Compound & Space group & System & Functional & Remark & Result & experiment \\
\hline
PdNiIn₃ & P3m1, trigonal & - & DFT-r2SCAN & - & D(E) averaged from about 0.2 eV below to about 0.2 eV above EF 0.284 states/eV per atom & - \\
Ge₃Si & P4̄m2, tetragonal & under uniaxial strain of +1.5% in the [100] direction, other dimensions fixed & Tersoff (force field) & without LO-TO splitting & ω_max(Γ) 427 cm^-1 & - \\
Ge2BiGaTe5 & P3m1 & P3m1 order with 40% unlike pairs & rev-vdW-DF2 & - & calculated VBM–CBM gap 0.00 eV & - \\
In2TeSe & - & sheet, +0.75% biaxial strain in its plane & DFT-PBEsol & doubtful & ionization potential (IP) 5.41 eV & - \\
Ag₂ZnSiS₄ & I4̄2m, tetragonal & - & PW91 & doubtful: it includes the strain energy of another functional's geometry & formation energy -0.48 eV per atom & - \\
Sc₃Ga₂N₅ & C2/m, monoclinic & - & WC & - & calculated VBM–CBM gap 1.06 eV & - \\
Cu2TeSe & P-6m2 & - & DFT-PBE & - & formation energy -0.01 eV per atom & - \\
Sn₂PbSi & Pmm2, orthorhombic & biaxially strained by +0.75% in the (001) plane & LDA (VWN) & - & calculated VBM–CBM gap 0.00 eV & - \\
LiCdPO₄ & I4̄, tetragonal & - & GW (G₀W₀@PBE) & - & calculated minimum direct band gap 6.155 eV & - \\
Sn₂Se₃S & R3̄m, rhombohedral & - & MACE-MPA-0 (machine-learned potential) & without LO-TO splitting & ω_max(Γ) 260 cm^-1 & - \\
HfZrSe₄ & P2₁/m, monoclinic & - & vdW-DF-cx & - & atomic volume 22.9 Å³ per atom & - \\
Fe₃CoPt₄Ni₄ & Pmm2, orthorhombic & - & TPSS & doubtful: it includes the strain energy of another functional's geometry & formation energy -0.13 eV per atom & - \\
In3Ga5Se8 & - & sheet, -2% biaxial strain in its plane & DFT-PBE & doubtful & E_vac − E_CBM 3.96 eV & - \\
TiRuV4W2O20 & Pm & +1.2% uniaxial strain along [001] & DFT-PBE & - & total energy per atom referenced to zero strain 0.684 meV/atom; axial stress under uniaxial loading (tensile positive) 1.171 GPa & - \\
NaFe4Sb12 & Im-3 & - & DFT-PBEsol & - & net magnetization 0.17 μB per atom & - \\
alpha-BaSnP₂O₈ & - & under uniaxial strain of +2.4% in the [001] direction, other dimensions fixed & r²SCAN+D3(BJ)-ATM & doubtful & hole effective mass (harmonic mean over directions) 2.339 m_e & - \\
LiNbO₃ & C2/m, monoclinic & - & HSE06@PBE & - & calculated VBM–CBM gap 5.51 eV & LiNbO3 (R3c): band gap = 4.0 eV (approximate) \\
Ta3N5 & Cmcm & -0.8% biaxial strain in the (001) plane & DFT-PBE & - & unit cell dimension a 3.875 angstrom; unit-cell parameter b 10.23 angstrom; lattice parameter c 10.41 angstrom; crystal density 9.865 g/cm³; average distance from each atom to its closest neighbor 1.998 angstrom; d_min(N–first shell) 1.953 angstrom & Ta3N5 (Cmcm): a = 3.893, b = 10.264, c = 10.264 Å (diffraction, on the paper's own axes); unstrained Ta3N5 (Cmcm): density = 9.85 g/cm³ \\
LaSbFe₂O₆ & R3, rhombohedral & - & DFT-PBE & - & D(E) averaged from about 0.2 eV below to about 0.2 eV above EF 0.407 states/eV per atom; spin polarization ratio near the Fermi energy -99.92 %; maximum local spin moment 3.537 Bohr magnetons & - \\
SnGe₃SSe₃ & R3m, rhombohedral & - & SevenNet-0 (machine-learned potential) & doubtful: it relaxed to a cell whose proportions differ from the given one's by over 8% & atomic volume 25.9 Å³ per atom & - \\
HfTiSi₂ & Cmmm, orthorhombic & at 20 GPa & DFT-PBEsol & - & atomic volume 13.8 Å³ per atom & - \\
Ba3SrSi8 & R32 & -1.6% biaxial strain in the (11-20) plane & DFT-PBEsol & - & lattice parameter c 11.33 angstrom; crystal density 4.241 g/cm³; average distance from each atom to its closest neighbor 2.678 angstrom; d_min(Sr–first shell) 3.243 angstrom; maximum first-shell Sr–neighbour separation r_max 3.320 angstrom; εzz (z normal to the (112̄0) plane) 0.980 % & - \\
GePbCSn & P3m1, trigonal & - & DFT-PBEsol & - & atomic volume 21.8 Å³ per atom & - \\
InGa₂AlSe₆ & R3, rhombohedral & - & revPBE+D3(BJ) & doubtful: it includes the strain energy of another functional's geometry & formation energy -0.53 eV per atom & - \\